First-principles data

gamma-copper(I) bromide (F-43m) was studied in DD-r2SCANH with spin-orbit coupling, where its lowest direct band-to-band transition energy minus band gap in DD-r2SCANH equals 0.00 eV.
AgSrSF (P4/nmm) was studied in hybrid DFT (HSE06), where its formation energy from the elements equals -2.17 eV atom⁻¹.
ScGa2Te4 (R-3m) was studied in r2SCAN+rVV10, where its elastic shear modulus equals 14 GPa and its modulus of elasticity equals 38 GPa.
Cu2SeBr (I-42d) was studied in hybrid DFT (HSE06), where its average volume per atom equals 22.4 Å³/atom.
Within G₀W₀@r2SCAN (with r2SCAN's spin-orbit coupling added), Ta3YO9 (P21/m) is found to have a calculated G0W0+SOC direct band gap of 5.33 eV and a calculated ΔEg (direct minus fundamental, SOC-corrected G0W0) of 0.12 eV.
Within DFT (r2SCAN), the InLa2Te(331) surface (Fm-3m) is found to have a surface energy σ of 0.47 J/m2.
wurtz-stannite CdLi2GeS4 was studied in hybrid DFT (HSE06), where its calculated E_gap equals 3.46 eV. When it is measured, the band gap is 3.15 eV.
rubidium ozonide (RbO3) (P21/c) was studied in DFT (r2SCAN), where its elastic shear modulus equals 10 GPa and its modulus of elasticity equals 25 GPa.
CrB-type AlHf (Cmcm) was studied in DFT (r2SCAN), where its rms Fermi velocity equals 5.74 10⁵ m/s, its unscreened plasma frequency along a equals 6.51 eV, its plasma energy along the b direction equals 3.60 eV and its ωp (E ∥ c) equals 3.82 eV.
RbSbTeO6 (Imma) was studied in DFT (r2SCAN), where its elastic shear modulus equals 89 GPa and its modulus of elasticity equals 216 GPa.
Hg3CdTe4 (P-43m) was studied in r2SCAN+rVV10, where its MFP below which phonons contribute 50% of κ_lat at 300 K (r²SCAN, BTE) equals 6.1 nm and its fractional four-phonon contribution to the inverse lifetime of heat-carrying phonons at 300 K from Boltzmann transport theory at the r2SCAN level equals 51.0 %.
CrCs2F5 (P4/mmm) was studied in DFT (r2SCAN), where its net magnetization equals 0.00 μB/atom.
The (100) surface of Lu2CoGa8 (P4/mmm) (no spin) was studied in DFT (r2SCAN), where its surface energy σ equals 1.16 J/m2.
Ti2Ba5N6 (P-1) was studied in HSE06+D3, where its formation energy from the elements equals -1.22 eV atom⁻¹.
Th4LaN5 (I4/m) was studied in DFT (r2SCAN), where its photon-energy span of the optically clear window above the lowest-lying plasmon mode equals 0.00 eV, its width of the hyperbolic energy window equals 0.00 eV, its chroma equals 52, its CIELAB lightness equals 64, its a* equals 21 and its CIE b* equals 48.
The (01-12) surface of Cu2SiSe3 (P31) was studied in r2SCAN+D4 (remark: may be polar), where its surface energy σ equals 0.55 J/m2.
Ni2In-type dicobalt germanide (double counting: fixed, bands: r2scan, kelvin: 600) was studied in r2SCAN+DMFT at 600 K with a fixed double counting (remark: with mostly assumed scattering), where its electronic thermal conductivity κe in the paramagnetic state at 600 K from DMFT equals 23.9 W/mK.
Within DFT (r2SCAN), the ZnNi4Y2Si3(100) surface (P-4m2) (no spin) is found to have a surface energy σ of 1.76 J/m2.
Within hybrid DFT (HSE06), magnesium metaborate (MgB2O4) (C2/c) is found to have a calculated direct band gap of 9.05 eV.
Ga3O3N (R-3m) was studied in G₀W₀@r2SCAN (with r2SCAN's spin-orbit coupling added), where its calculated G0W0+SOC direct band gap equals 3.93 eV and its calculated ΔEg (direct minus fundamental, SOC-corrected G0W0) equals 0.00 eV.
ordered In1.5Al0.5O3 (R3) (temperature: 300) was studied in DFT (r2SCAN), where its phonon thermal conductivity κph in the direction where it is highest, from the Boltzmann equation with r2SCAN at 300 K equals 10.42 W/mK, its Tr(κL)/3 of the isotopically pure material at 300 K (BTE, r2SCAN functional) equals 10.38 W/mK, its fractional four-phonon contribution to the inverse lifetime of heat-carrying phonons at 300 K from Boltzmann transport theory at the r2SCAN level equals 3.0 %, its MFP below which phonons contribute 50% of κ_lat at 300 K (r²SCAN, BTE) equals 108.4 nm, its r2SCAN phonon thermal conductivity in the a direction at 300 K from Boltzmann transport theory equals 10.42 W/mK and its lattice contribution to the thermal conductivity along b at 300 K (Boltzmann transport, r2SCAN meta-GGA) equals 10.42 W/mK.
Within r2SCAN+rVV10, SnTi2CaO6 (Pmc21) is found to have a D_calc of 4.94 g/cm³, an E_compound − E_competing phases of 63 meV per atom and an atomisation energy per atom of 6.26 eV atom⁻¹.
Within DFT (r2SCAN), Sc4AgCd3 (P4/mmm) is found to have a calculated E_gap of 0.00 eV.
Within DFT (r2SCAN), Sc5Sb4S (I4/mmm) is found to have an elastic shear modulus of 44 GPa and a modulus of elasticity of 111 GPa.